DFT results

GeSi5 (Cmc21) by DFT-r2SCAN => Voigt–Reuss–Hill shear modulus 51.79 GPa, VRH Young's modulus 128.3 GPa, VRH Poisson's ratio 0.238, Vickers hardness HV from an empirical formula 7.821 GPa, vL (polycrystal) 7.504 km s⁻¹
Ga7P2As3Sb2 (R3m) by DFT-HSE06 => electron effective mass 0.07 m₀
Sn5SSe3Te (I4mm) by DFT-HSE06 => theoretical Eg^dir 0.319 eV
TaAlW6 (P4/mmm) by MACE-MPA-0 (machine-learned potential) => formation energy from the elements 0.03 eV/atom
SrNbO3 (R-3c) by DFT-HSE06 (remark: doubtful: it includes the strain energy of another functional's geometry) => formation energy from the elements -2.88 eV/atom
Mg2GeO4 (I-42d) by rigid-ion Morse (force field) => average volume per atom 12.4 Å³ per atom [lab value: Mg2GeO4 (Fd-3m): volume 10.01 Å³/atom (diffraction)]
β-Ge3N4 (P63/m), at 15 GPa by r2SCANh => theoretical Eg^dir 4.299 eV
YTa2Ru3 (P4/mmm) by DFT-PBEsol (remark: without LO-TO splitting) => highest optical phonon frequency at Γ 205 cm-1
TiIr (Cmmm), -1.5% isotropic strain within the (001) plane by GAM (remark: without LO-TO splitting) => highest optical phonon frequency at Γ 326 cm-1
CrF6 (R-3) by DFT (LDA) => average volume per atom 11.0 Å³ per atom
Rh2SnPb3 (Pn-3m) by DFT-HSE06 => incompressibility 94 GPa
YInO3 (Pnma) by DFT-r2SCAN (remark: without LO-TO splitting) => highest optical phonon frequency at Γ 630 cm-1 [lab value: YInO3 (P63cm): highest zone-centre phonon 611 cm⁻¹ (powder, 295 K, Raman)]